Computed values

LaScRhSi2 (space group I-4m2), (100) surface, 8.3 Å film by TASK => work function 3.0 eV
Nb2Cu (space group I4/mcm), (101) surface, 3.8 Å film by HSE06 => work function 4.0 eV
Cr3N (space group P6322), (11-20) surface, 9.2 Å film by HSE06 => work function 3.6 eV
FeIrGa (space group P-62m, hexagonal), (10-10)-oriented surface, 4.1 Å thick by optPBE-vdW => work function 4.9 eV
hcp calcium (space group P63/mmc, hexagonal), (0001)-oriented surface, 16.0 Å thick by r2SCAN => work function 3.1 eV [lab value: Ca (Fm-3m): work function = 2.87 eV]
CuP4 (space group P21/c, monoclinic), (0 1 0)-oriented surface, 9.7 Å thick by HISS => work function 5.4 eV
Eu5Pd2 (space group C2/c, monoclinic), (1 0 0)-oriented surface, 8.2 Å thick by r2SCAN => work function 2.5 eV
SrCa2Zn2 (space group I4/mmm, tetragonal), (1 0 0)-oriented surface, 7.4 Å thick by HSE06 => work function 2.7 eV